When tetragonal La₄Zn [I4/mmm, No. 139] is calculated with SevenNet-0 (machine-learned potential), the cell volume per atom is 33 A^3/atom.

When tetragonal ZrTi₃Ge₂ [I4mm, No. 107] is calculated with r2SCAN meta-GGA, the cell volume per atom is 17 A^3/atom.

When rhombohedral Pb₃ZnSTe₃ [R3m, No. 160] is calculated with r2SCAN meta-GGA, the cell volume per atom is 30 A^3/atom.

When rock-salt strontium telluride [Fm3̄m, No. 225] is calculated with r2SCAN meta-GGA, the cell volume per atom is 38 A^3/atom.

We ran DFT (PBEsol) on trigonal Na₂LiRhH₆ [P3̄m1, No. 164] (+1.6% biaxial strain in the (0001) plane) and found that its cell volume per atom is 12 A^3/atom.

We ran MS-PBEl on BaReN3 [Cmcm] and found that its cell volume per atom is 17 A^3/atom.

When Cs2KAl3Bi3H3 [R3] is calculated with SevenNet-l3i5 (machine-learned potential), the cell volume per atom is 30 A^3/atom.

Experimentally, IrGa (Pm-3m) has a volume of 13.55 Å³/atom (diffraction). We ran DFT (PBEsol) on CsCl-type IrGa [Pm3̄m, No. 221] and found that its cell volume per atom is 14 A^3/atom.

Measurements on unstrained NbCr2 (Fd-3m) find a volume of 14.13 Å³/atom (diffraction). We ran r2SCAN meta-GGA on cubic Laves phase NbCr₂ (+1.6% uniaxial strain along [001]) and found that its cell volume per atom is 14 A^3/atom.

We ran PET-OMat-S (machine-learned potential) on tetragonal lithium indium oxide and found that its cell volume per atom is 11 A^3/atom.

When trigonal Mg₂Hg₂S₃Se [P3m1, No. 156] is calculated with r2SCAN meta-GGA, the cell volume per atom is 25 A^3/atom.

We ran DFT (PBEsol) on tetragonal Hf₄Ru [I4/m, No. 87] and found that its cell volume per atom is 19 A^3/atom.

When NbTiMo4 [Cmm2] is calculated with SevenNet-l3i5 (machine-learned potential), the cell volume per atom is 16 A^3/atom.

We ran r2SCAN meta-GGA on trigonal InB₅Sb₆ [P3m1, No. 156] and found that its cell volume per atom is 21 A^3/atom.

We ran DFT (PBEsol) on rhombohedral Cu₃VS₃Te [R3m, No. 160] and found that its cell volume per atom is 20 A^3/atom.

We ran r2SCAN meta-GGA on monoclinic ScGe₂SbSe₂S₃ [Cm, No. 8] and found that its cell volume per atom is 24 A^3/atom.